C11H7N5 (Cc): calculated and measured properties

Volume: calculated: r2SCAN+rVV10 9.98 Å³/atom | expt.: 10.52 Å³/atom (180 K, diffraction)